Calculated properties

[DFT-r2SCAN] tetragonal RhV [P4/mmm], at 3 GPa: volume = 13.2 Å³ per atom; vs observed: RhV (P4/mmm) at ambient pressure: volume 13.58 Å³/atom (diffraction)
[MACE-MPA-0 (machine-learned potential)] orthorhombic Ni4CoPd [Pmmm]: volume = 11.8 Å³ per atom
[DFT-PBEsol] RbTlAg2Te2 [P-3m1], P-3m1 order with 62% unlike pairs: volume = 30.9 Å³ per atom
[DFT-HSE06] orthorhombic ZnMg2PbTe4 [Pmm2]: volume = 35.4 Å³ per atom
[SevenNet-0 (machine-learned potential)] Mg2Ta2Sc [I4/mmm]: volume = 19.9 Å³ per atom
[DFT-PBEsol] D019 Co3W, no spin: volume = 11.1 Å³ per atom; vs observed: Co3W (P63/mmc): volume 11.69 Å³/atom (diffraction)
[r2SCAN+D3(BJ)] FeCl2F6 [R-3] (remark: doubtful): volume = 14.7 Å³ per atom
[PET-MAD-S 1.6 (machine-learned potential)] hexagonal Ir6MoNb [P-6m2], +2.4% uniaxial strain along [1-100]: volume = 14.9 Å³ per atom
[DFT-HSE06] CsNa3S2 [P-4m2]: volume = 29.3 Å³ per atom
[MACE-MPA-0 (machine-learned potential)] Co5Ni2Si2Ge2 [P3m1], +2% uniaxial strain along [11-20]: volume = 11.9 Å³ per atom
[PET-MAD-S 1.6 (machine-learned potential)] rhombohedral Mg2SrSb2O8 [R-3], +0.75% biaxial strain in the (0001) plane: volume = 13.4 Å³ per atom
[DFT-PBEsol] monoclinic Y5CsS8 [C2/m], -1.2% biaxial strain in the (001) plane: volume = 26.0 Å³ per atom
[PET-OMAD-S (machine-learned potential)] cubic V3Si: volume = 12.5 Å³ per atom; vs observed: volume 13.15 Å³/atom (diffraction)
[PET-OMat-S (machine-learned potential)] tetragonal Zn2CdBe2Se5 [I-4m2]: volume = 22.1 Å³ per atom
[DFT-HSE06] trigonal Ag2CsRbTe2 [P-3m1]: volume = 36.7 Å³ per atom
[DFT-r2SCAN] orthorhombic Pt3TcO6 [Cmmm], -3% biaxial strain in the (010) plane: volume = 11.0 Å³ per atom